DFT results

PET-OMat-S (machine-learned potential) gives TaRh₂Ga [I4/mmm] a bulk modulus of 212 GPa. MACE-MPA-0 (machine-learned potential) predicts that Ga₃BNSb₃ [Cm] (remark: doubtful: it relaxed to a cell whose proportions differ from the given one's by over 8%) has a bulk modulus of 33 GPa. PBEsol predicts that V₆PdSb [Pm-3] has a bulk modulus of 196 GPa. PET-MAD-S 1.6 (machine-learned potential) gives LiCdAs [P63mc] a bulk modulus of 47 GPa. PET-OMAD-S (machine-learned potential) predicts that tantalum diboride [Pmmn] has a bulk modulus of 240 GPa. Measurements on TaB2 (AlB2-type hexagonal, P6/mmm) find a bulk modulus of 336.3 GPa (powder, equation of state from high-pressure X-ray diffraction). PBEsol gives SrMgBiH [P4/nmm] a bulk modulus of 36 GPa. HSE06 predicts that ordered Ta₁.₂₅Nb₀.₇₅Pt [I4mm] has a bulk modulus of 225 GPa. MACE-MPA-0 (machine-learned potential) predicts that ordered ZnGeP₀.₅As₁.₅ [C2] has a bulk modulus of 67 GPa.